Simulation summary

orthorhombic InS by PBEsol => lattice constant a 4.376 Å, lattice constant b 10.68 Å, lattice constant c 3.950 Å, density 5.283 g/cm³, mean distance to the nearest neighbour 2.517 Å, shortest distance between two atoms 2.517 Å [expt.: a = 4.443, b = 10.642, c = 3.94 Å (diffraction, on the paper's own axes), density = 5.18 g/cm³]
lonsdaleite (C) (P63/mmc), (10-11) surface, 6.8 Å film, hydrogen-capped by PBEsol+D3 => ionization potential 3.56 eV
body-centered cubic Mo(111) slab, 5.4 Å film by SCAN => density of states within about 0.2 eV of the Fermi level 1.097 states/eV per atom
AlIn4ScN6 (Pm) by PET-OMat-S+D3(BJ) (machine-learned potential) => bulk modulus 178 GPa
In2TeSe (P1), neutral Te-on-Se antisite (site 4 of 4), 32-atom cell, from the pure elements by PBE+D3(BJ) => defect formation energy 0.39 eV
Ga6Se5S, isolated sheet by PBE (remark: doubtful) => ionization potential 5.86 eV
rhombohedral Bi(10-11) slab (R-3m), 7.5 Å film by PBE => surface energy 0.24 J/m² [expt.: Bi (phase not stated): mean surface energy = 0.55 J/m² (523 K, approximate value)]
NiClI (R3m), isolated sheet, 3 layers by optB88-vdW => largest spin moment on one atom 1.340 μB
Ge2SSe (P21/m), isolated sheet, 1 layer by PBE0@PBE => theoretical smallest direct gap 2.538 eV [expt.: bulk Ge2SSe (alloy, Pnma): smallest direct gap = 1.38 eV (polarised absorption and photoreflectance)]
NbTaO5 (P21/m) by HSE06@PBE => theoretical widest gap near the Fermi level 3.750 eV, theoretical gap between filled and empty levels 3.750 eV
AlPt(110) slab (P4/mmm), 4.5 Å film by PBEsol => work function 5.06 eV
BiSr2(100) slab (I4/mmm), 5.0 Å film by PBEsol => surface energy 0.43 J/m²
Si4Ge3C (P3m1) by PBE (remark: doubtful: it includes the strain energy of another functional's geometry) => energy of formation 0.34 eV per atom
Hf4CN2 (I-4m2) by r2SCAN => lattice constant a 4.548 Å, lattice constant c 9.174 Å
BaSrTiSnO6 (I-4), (100) surface, 5.7 Å film by PBEsol => electron affinity 2.15 eV
cubic double perovskite MoCaBa2O6(110) slab, 5.9 Å film by r2SCAN => surface energy 0.97 J/m²
Hg4Pt (Im-3m), neutral platinum vacancy defect (Vac_Pt), 25-atom cell by TPSS => density of states within about 0.4 eV of the Fermi level 0.338 states/eV per atom
L10 NiPd(110) slab, 3.8 Å film by PBEsol => net moment 0.57 μB per atom
Heusler FeCo2Si(110) slab, 6.0 Å film by LDA => density of states within about 0.2 eV of the Fermi level 0.909 states/eV per atom, spin polarisation near the Fermi level -33.68 %, largest spin moment on one atom 2.753 μB
MnNiO2 (P4/mmm), (110) surface, 8.7 Å film by PBE (remark: not the ground state; doubtful) => surface energy 0.46 J/m²
Bi3SbTe6 (Pm), sheet, 2 layers by PBE+D3 (remark: doubtful) => ionization potential 4.90 eV
GaInSeTe (R3m), isolated sheet, 2 layers by PBE+D3(BJ) (remark: doubtful) => ionization potential 4.84 eV
Au3Ti(100) slab (I4/mmm), 8.5 Å film by revPBE => net moment 0.06 μB per atom
PbTaS2 (P63/mmc), antimony on the lead site (Sb_Pb), 1 in 8 by MS2 (remark: doubtful) => density of states within about 0.4 eV of the Fermi level 0.336 states/eV per atom